{"formula": "EuRu2Si2", "sg": "I4/mmm", "xc": "HSE12", "DOS within ~0.4 eV of E_F [states/eV per atom]": 0.208, "spin polarisation near the Fermi level [%]": 29.58, "largest single-site spin moment (m_max) [μB]": 6.963}
{"formula": "NbRuP(010)", "sg": "Pnma", "case": "5.6 Å thick", "xc": "WC", "DOS within ~0.2 eV of E_F [states/eV per atom]": 0.682}
{"formula": "TaMoC2", "sg": "P3", "case": "Nb_{Ta} center (site 1 of 3), substitution level 1/9", "xc": "SCAN", "remark": "doubtful: it includes the strain energy of another functional's geometry", "ΔE_sub [eV]": 0.02}
{"formula": "FePtPdCu", "sg": "I-4m2", "case": "Ag_{Pd} center, substitution level 1/8", "xc": "MS-PBEl", "remark": "doubtful: it includes the strain energy of another functional's geometry", "ΔE_sub [eV]": 0.89}
{"formula": "Fe5Co6Al", "sg": "C2/m", "xc": "PBEsol", "mean atomic volume [Å³ per atom]": 11.1}
{"formula": "CsPb2Cl5(100)", "sg": "Immm", "case": "8.7 Å thick", "xc": "r2SCAN", "computed direct band gap [eV]": 3.903}
{"formula": "K2AuSb", "sg": "Cmcm", "case": "Au_{K}^{0} center, pure-element reservoirs, 32-atom supercell", "xc": "N12", "remark": "doubtful: it includes the strain energy of another functional's geometry", "formation energy E_f [eV]": 0.48}
{"formula": "CaAlSiN3 (calcium aluminum silicon nitride)", "sg": "P2_1", "case": "(100) facet, 4.9 Å thick", "xc": "HSE06", "computed band gap [eV]": 2.80, "expt.": "bulk CaAlSiN3 (alloy, Cmc21): band gap = 5.0 eV"}
{"formula": "Nb2SnC (niobium tin carbide)", "sg": "Cmcm", "xc": "r2SCAN", "a [Å]": 3.265, "lattice constant b [Å]": 5.651, "lattice parameter c [Å]": 13.79, "volumetric mass density [g/cc]": 8.262, "average nearest-neighbor distance [Å]": 2.396, "average distance between Sn and its 12 nearest neighbours [Å]": 3.122, "expt.": "Nb2SnC (P63/mmc): density = 8.4 g/cm³"}
{"formula": "K2Po (dipotassium polonide)", "sg": "Fm-3m", "case": "Vac_{K}^{0} center, simulation box of 24 atoms", "xc": "PBEsol", "cell spin magnetic moment [μB]": 1, "largest single-site spin moment (m_max) [μB]": 0.098}
{"formula": "Ir8Pt", "sg": "I4/mmm", "case": "Vac_{Ir}^{0} center (next to 11 Ir and 1 Pt), simulation box of 27 atoms", "xc": "r2SCAN", "mean outward displacement of first-shell atoms from the defect site [Å]": -0.050, "maximum host-atom displacement [Å]": 0.078}
{"formula": "Ca3RhSn3", "sg": "C2/m", "case": "(110) surface, 8.4 Å film", "xc": "r2SCAN", "specific surface energy [J m-2]": 0.87}
{"formula": "LiMgCl2Br", "sg": "P2_1/m", "case": "Vac_{Li}^{0} center, pure-element reservoirs, 30-atom supercell", "xc": "vdW-DF-cx", "remark": "doubtful: it includes the strain energy of another functional's geometry", "formation energy E_f [eV]": 4.54}
{"formula": "cubic Laves phase LaCo2", "xc": "PBEsol+DMFT", "largest long-lived d-shell local moment in the paramagnetic state [μB]": 0.489, "highest instantaneous on-site magnetic moment of the d electrons [μB]": 1.530, "mass enhancement factor": 1.864}
{"formula": "TiCu2Al4", "sg": "R3m", "case": "(11-20) surface, 7.0 Å film", "xc": "HSE06", "DOS within ~0.2 eV of E_F [states/eV per atom]": 0.355}
{"formula": "Mg6YAg4", "sg": "P-6m2", "case": "In substituting for Mg (13-fold site), 1 in 18", "xc": "SevenNet-l3i5 (machine-learned potential)", "ΔE_sub [eV]": -0.12}
{"formula": "In5Ga2As7", "sg": "R3m", "xc": "r2SCAN+rVV10", "remark": "doubtful: it includes the strain energy of another functional's geometry", "ΔE_f [eV per atom]": -0.35}
{"formula": "InBiTe", "sg": "Pnma", "xc": "B3PW91", "computed largest gap near E_F [eV]": 1.379, "computed electronic gap between occupied and empty levels [eV]": 1.379}
{"formula": "LaIrGe(001)", "sg": "P2_13", "case": "9.7 Å thick", "xc": "r2SCAN+D3(BJ)-ATM", "work function [eV]": 3.46}
{"formula": "YRh2GaSi", "sg": "P4/nmm", "xc": "PET-OMat-S (machine-learned potential)", "Voigt–Reuss–Hill shear modulus [GPa]": 38.60, "Young's modulus E in the Hill approximation [GPa]": 106.0, "elastic stiffness coefficient c11 [GPa]": 177.8, "elastic stiffness coefficient c12 [GPa]": 112.7, "elastic stiffness coefficient c13 [GPa]": 124.0, "elastic stiffness coefficient c33 [GPa]": 178.5}
{"formula": "Hf2ZrRhAu2Al3", "sg": "Amm2", "xc": "r2SCAN", "mean atomic volume [Å³ per atom]": 17.8}
{"formula": "AgBrCl", "sg": "P2_1/m", "case": "ultrathin sheet, 2-layer slab", "xc": "LDA", "DOS within ~0.2 eV of E_F [states/eV per atom]": 0.691}
{"formula": "AlHfNbO6", "sg": "P4_2nm", "xc": "PBEsol", "ΔE_f [eV per atom]": -3.06}
{"formula": "Ta6W6S12SbTe11", "sg": "P31m", "xc": "r2SCAN+rVV10+SOC", "DOS within ~0.4 eV of E_F [states/eV per atom]": 0.454}
{"formula": "Ga2Te5 (digallium pentatelluride)", "sg": "C2/m", "xc": "BEEF-vdW", "computed largest gap near E_F [eV]": 0.486, "computed electronic gap between occupied and empty levels [eV]": 0.486, "expt.": "Ga2Te5 (I4/m): smallest direct gap = 1.36 eV (film, optical absorption corrected for scattering)"}
{"formula": "BaAu8Zn4", "sg": "C2/m", "case": "Pt_{Au} center (14-fold site), substitution level 1/16", "xc": "PET-MAD-S 1.6 (machine-learned potential)", "remark": "doubtful", "ΔE_sub [eV]": -0.08}
{"formula": "Sc4PtPd2Zn", "sg": "R-3m", "case": "Lu substituting for Sc (14-fold site), 1 in 16", "xc": "GAM", "remark": "doubtful: it includes the strain energy of another functional's geometry", "ΔE_sub [eV]": 0.08}
{"formula": "HfGeO4 (hafnium germanate)", "sg": "C2/c", "case": "Ge_{Hf}^{0} center, pure-element reservoirs, 24-atom supercell", "xc": "optB86b-vdW", "remark": "doubtful: it includes the strain energy of another functional's geometry", "formation energy E_f [eV]": 8.06}
{"formula": "Ti3Ta(100)", "sg": "Imm2", "case": "7.0 Å thick", "xc": "PET-OMAD-S (machine-learned potential)", "specific surface energy [J m-2]": 2.09}
{"formula": "La2ZrRh4Sb3", "sg": "P-4m2", "case": "Zr_{Rh}^{0} center (site 3 of 3), simulation box of 30 atoms", "xc": "r2SCAN", "mean outward displacement of first-shell atoms from the defect site [Å]": 0.118, "maximum host-atom displacement [Å]": 0.509}
{"formula": "ZnGeWO6", "sg": "P-31c", "xc": "HSE06", "computed band gap [eV]": 3.77}
{"formula": "Ag8CuIn5", "sg": "P3m1", "xc": "HSE06", "DOS within ~0.4 eV of E_F [states/eV per atom]": 0.252}